DFT results

According to r2SCAN meta-GGA, rock-salt GeSe (space group Fm$\bar{3}$m) has a ΔH$_{f}$ of -0.1 eV/atom. In experiments on GeSe (Pnma), the formation enthalpy is -50.3 kJ/mol (298.15 K, fluorine combustion calorimetry).
At the DFT (PBEsol) level, rock-salt AlSb (space group Fm-3m) shows a density of states within about 0.2 eV of the Fermi energy of 0.567 states/eV per atom, a ⟨v$_{F}$⟩ of 8.938 10⁵ m/s and an energy relative to zinc blende of 134.3 meV/atom.
At the r²SCAN+D3(BJ) level, HgS (space group P63mc) (started as P63mc (form 1)) shows an average volume per atom of 26 A^3/atom. In experiments on HgS (F-43m), the volume is 25.05 Å³/atom (diffraction).
According to MACE-MPA-0 (machine-learned potential), Y$_{2}$MnSe$_{4}$ (space group Fd$\bar{3}$m) (remark: without LO-TO splitting) has a highest phonon wavenumber at q = 0 (without LO–TO splitting) of 228 cm-1.
At the GFN1-xTB (tight binding) level, CoNi4Si10 (space group Immm) (-2% biaxial strain in the (100) plane) shows a strain energy per atom of 5.054 meV/atom and a mean in-plane stress (negative in compression) of -2.761 GPa.
According to PET-OMAD-S (machine-learned potential), HfZr2Nb2N5 (space group I4mm) has an average volume per atom of 11 A^3/atom.
At the DFT (PBEsol) level, Pb$_{2}$TiSnO$_{6}$ (space group I4mm) shows an average volume per atom of 13 A^3/atom.
According to WC, Ni$_{2}$CuInSb (space group P3m1) has a ΔH$_{f}$ of -0.1 eV/atom.